First-principles data

As measured, Ga0.5Al0.5N (alloy, P63mc) has an electronic permittivity of 4.4 (film, in the basal plane, infrared ellipsometry). PBEsol gives ordered Ga₀.₅Al₀.₅N (P3m1) a lowest optical phonon at the zone centre (negative if imaginary) of 181.0 cm⁻¹, a mean electronic relative permittivity of 5.152, a long-wavelength refractive index (mean over directions) of 2.270 and a birefringence (extraordinary less ordinary index) of 0.040.
SevenNet-l3i5 (machine-learned potential) gives YbMg₂SbBi (P3m1) a lowest optical phonon at the zone centre (negative if imaginary) of 52.43 cm⁻¹.
r2SCAN predicts that GeSiC (P3m1) has a density of states at the Fermi level of 0.182 states/eV per atom.
In experiments on unstrained BiOF (P4/nmm), the band gap is 3.64 eV. GW (G0W0 from PBE) predicts that BiOF (R3̄m) ((0001) plane strained biaxially by -3.6%) has a computed smallest direct gap of 4.231 eV.